DFT results

When RbCl (Pm-3m) (-0.5% biaxial strain in the (110) plane) is calculated with GW (G₀W₀@LDA), the calculated smallest direct gap is 7.849 eV. Experiment gives unstrained RbCl (NaCl type, Fm-3m) a band gap of 8.2 eV.
When Cs4PdNiAs4 (#12) is calculated with HSE06, the calculated smallest direct gap is 1.698 eV.
When SnSi11 (#146) (biaxially strained by +4.5% in the (0001) plane) is calculated with HSE06 (remark: doubtful: the step to a band edge, which was taken from another method's bands, may not hold here), the calculated smallest direct gap is 0.685 eV.
When InGaS3 (R-3) (+0.75% uniaxial strain along [0001]) is calculated with r²SCAN+D3(BJ), the calculated smallest direct gap is 1.284 eV. Measurements on unstrained InGaS3 (P61) find a band gap of 2.73 eV (imaging spectroscopic ellipsometry).
When Sn3SiO8 (Pmmm) is calculated with HSE06@PBE, the calculated smallest direct gap is 2.955 eV.
We ran HSE06@PBE on SnHfSi2O8 (Imm2) (+0.8% biaxial strain in the (001) plane) and found that its calculated smallest direct gap is 4.794 eV.
We ran PBE0@PBE on a two-dimensional (2D) nanosheet of MgPb2O3 and found that its calculated smallest direct gap is 4.488 eV.
We ran r2SCAN on a two-dimensional (2D) nanosheet of ZrS2 (uniaxial Δa/a0 = -0.75%, with a the shortest lattice vector) and found that its calculated smallest direct gap is 1.975 eV.
When LiF (#225) (under an applied pressure of 6 GPa) is calculated with PBE, the calculated smallest direct gap is 9.885 eV. Experiment gives LiF (Fm-3m) at ambient pressure a band gap of 13.6 eV (direct, at zone centre).
When zinc-blende ZnO (biaxially strained by -1% in the (111) plane) is calculated with HSE06@PBE, the calculated smallest direct gap is 2.360 eV. Measurements on unstrained ZnO (zinc blende, F-43m) find a band gap of 3.27 eV.
When ScGe2SbTe5 (#156) is calculated with HSE06, the calculated smallest direct gap is 0.626 eV.
We ran PBEsol on Pb2TiSnO6 (#25) and found that its calculated smallest direct gap is 2.153 eV.